Formula & Space group & Case & Method & Remark & Computed band gap [eV] & experimental value \\
\hline
Ba2BiSbO6 & R-3 & +1.6% biaxial strain in the (10-10) plane & HSE06@PBE & - & 2.91 & - \\
MgZnO$_2$ & P$\bar{4}$m2, No. 115 & (001) in-plane biaxial strain of +2% & PBE & - & 1.90 & Mg0.5Zn0.5O (alloy): band gap = 4.5 eV (film, metastable solid solution) \\
Sn$_2$GeSiO$_8$ & P2/m, No. 10 & (001) in-plane biaxial strain of +1.5% & HSE06@PBE & - & 3.12 & - \\
BaSiN$_2$ & P$\bar{6}$m2, No. 187 & - & LDA (VWN) & - & 0.00 & BaSiN2 (Cmce): band gap = 4.1 eV (powder, diffuse reflectance) \\
W4S3Se5 & Cm & - & HSE06@PBE & - & 1.24 & - \\
Ga$_7$AlP$_6$Sb$_2$ & Pm, No. 6 & (001) in-plane biaxial strain of -1% & PBEsol & - & 0.00 & - \\
GaAlN$_2$ & R3m, No. 160 & uniaxial strain ∥ [11$\bar{2}$0]: -0.75% & LDA & - & 2.75 & - \\
Sc$_4$Te$_2$Se & R$\bar{3}$m, No. 166 & - & WC & - & 0.00 & - \\
In$_2$AlN$_3$ & Imm2, No. 44 & - & HSE06@PBE & - & 1.58 & - \\
Sc$_2$InN$_3$ & P4/mmm, No. 123 & - & HSEsol & doubtful: the step to a band edge, which was taken from another method's bands, may not hold here & 1.18 & - \\
aluminium nitride & F$\bar{4}$3m, No. 216 & - & PBE0@PBE & - & 5.24 & band gap = 5.34 eV (zinc blende, indirect) \\
VN & Fm-3m & on the lattice of NbN & WC & - & 0.00 & unstrained VN (NaCl type, Fm-3m): band gap = 0 eV (a metal, no gap) \\
FeCoPtRh & Pmmm, No. 47 & same cell size and shape as FeCoPtNi & PBEsol & - & 0.00 & - \\
Al$_2$AsP & P3m1, No. 156 & ordered P3m1 structure with 17% unlike-atom pairs & PBEsol0 & - & 2.53 & - \\
WGeSi & C2/m, No. 12 & - & PBEsol & - & 0.00 & - \\
WMoSe$_4$ & - & 2D sheet, biaxial in-plane strain ε = +3% & HSE03 & - & 1.62 & - \\